Computed values

At the r2SCAN shifted to the HSE06 gap level, K5Mo4O14F [C2/c, No. 15] shows a RI (long-wavelength limit) of 1.83, an ε∞ of 3.37, a 589 nm refractive index of 1.87, a zero-frequency electronic birefringence Δn(0) of 0.083, a birefringence at 589 nm of 0.093 and an Abbe number of 30.

At the r2SCAN shifted to the HSE06 gap level, Zn4MnS5 [Cm] shows a RI (long-wavelength limit) of 2.29, an ε∞ of 5.22, a 589 nm refractive index of 2.38, a zero-frequency electronic birefringence Δn(0) of 0.017, a birefringence at 589 nm of 0.023 and an Abbe number of 18.

At the r2SCAN shifted to the HSE06 gap level, Tm2(CO3)3 [I213] (remark: 4f levels left out) shows a RI (long-wavelength limit) of 1.63, an ε∞ of 2.65, a 589 nm refractive index of 1.64, an Abbe number of 62, a photon energy at which the direct absorption coefficient reaches 1 μm⁻¹ of 7.96 eV and a computed absorption edge offset above Eg of 0.08 eV.

According to r2SCAN+U shifted to the HSE06 gap, CuCoO3 [R-3, No. 148] has a RI (long-wavelength limit) of 3.18, an ε∞ of 10.1, a 589 nm refractive index of 4.15, a zero-frequency electronic birefringence Δn(0) of 0.087, a birefringence at 589 nm of 0.209 and a photon energy at which the direct absorption coefficient reaches 1 μm⁻¹ of 2.31 eV.

At the r2SCAN shifted to the HSE06 gap level, PbGa2S4 [Fddd, No. 70] shows a RI (long-wavelength limit) of 2.55, an ε∞ of 6.51, a 589 nm refractive index of 2.72, a zero-frequency electronic birefringence Δn(0) of 0.072, a birefringence at 589 nm of 0.086 and an Abbe number of 12.

According to r2SCAN+U+rVV10 shifted to the HSE06 gap, RbTlNiCl6 [P312, No. 149] has a RI (long-wavelength limit) of 1.79, an ε∞ of 3.21, a 589 nm refractive index of 1.84, a zero-frequency electronic birefringence Δn(0) of 0.048, a birefringence at 589 nm of 0.060 and an Abbe number of 21.

At the r2SCAN+U shifted to the HSE06 gap level, CuFe2H2As2O10 [P-1] shows a RI (long-wavelength limit) of 1.90, an ε∞ of 3.63, a 589 nm refractive index of 1.96, a zero-frequency electronic birefringence Δn(0) of 0.113, a birefringence at 589 nm of 0.138 and an Abbe number of 20.

According to r2SCAN+rVV10 shifted to the HSE06 gap, Cs2NaGdP2 [Ibam] has a RI (long-wavelength limit) of 2.42, an ε∞ of 5.85, a 589 nm refractive index of 2.81, a zero-frequency electronic birefringence Δn(0) of 0.171, a birefringence at 589 nm of 0.417 and a photon energy at which the direct absorption coefficient reaches 1 μm⁻¹ of 2.20 eV.

According to r2SCAN+rVV10 shifted to the HSE06 gap, GaPaI6 [C2/m, No. 12] has a RI (long-wavelength limit) of 2.34, an ε∞ of 5.50, a 589 nm refractive index of 2.76, a zero-frequency electronic birefringence Δn(0) of 0.208, a birefringence at 589 nm of 0.529 and a photon energy at which the direct absorption coefficient reaches 1 μm⁻¹ of 2.15 eV.

According to r2SCAN shifted to the HSE06 gap, KHgP3O9 [P212121, No. 19] has a RI (long-wavelength limit) of 1.63, an ε∞ of 2.67, a 589 nm refractive index of 1.65, a zero-frequency electronic birefringence Δn(0) of 0.026, a birefringence at 589 nm of 0.028 and an Abbe number of 56.

According to r2SCAN+U shifted to the HSE06 gap, Ti3O(PO4)3 [P21/m, No. 11] has a RI (long-wavelength limit) of 1.84, an ε∞ of 3.38, a 589 nm refractive index of 1.91, a zero-frequency electronic birefringence Δn(0) of 0.023, a birefringence at 589 nm of 0.047 and a photon energy at which the direct absorption coefficient reaches 1 μm⁻¹ of 2.28 eV.

In the lab, MoS2 (P63/mmc) shows a refractive index of 4.7 (molybdenite, at 589.3 nm), an electronic permittivity of 6.2 (single crystal, along c, oscillator fit to polarized infrared reflectance) and a size of the birefringence of 1.34 (layered, uniaxial, at 1550 nm, optically negative, spectroscopic ellipsometry). According to r2SCAN+rVV10 shifted to the HSE06 gap, molybdenite (MoS2) [P63/mmc, No. 194] has a RI (long-wavelength limit) of 3.45, an ε∞ of 11.9, a 589 nm refractive index of 4.58, a zero-frequency electronic birefringence Δn(0) of 0.812, a birefringence at 589 nm of 2.047 and a photon energy at which the direct absorption coefficient reaches 1 μm⁻¹ of 2.12 eV.